According to PBE+D3(BJ), a freestanding sheet of germanium phosphide (C2/m, No. 12) (1-layer-thick film) (remark: doubtful: the result may owe much to the strain of another method's geometry) has a calculated minimum vertical band gap of 1.515 eV. Experiment gives bulk GeP (C2/m) a band gap of 0.9 eV.
At the PBE0@PBE level, the (010) surface plane of ordered Hf0.5Zr0.5O2 (P21/c, No. 14) (9.8-Å-thick slab) shows a calculated minimum vertical band gap of 6.731 eV.
According to HSE06@PBE, the (110) surface plane of tin disulfide (I-42d, No. 122) (8.1-Å-thick slab) has a calculated minimum vertical band gap of 2.709 eV. As measured, bulk SnS2 (P-3m1) has a smallest direct gap of 2.88 eV (optical measurement).
According to SCAN, a freestanding sheet of ordered WS0.25Se1.75 (Cm, No. 8) (2-layer-thick film) has a calculated minimum vertical band gap of 1.441 eV.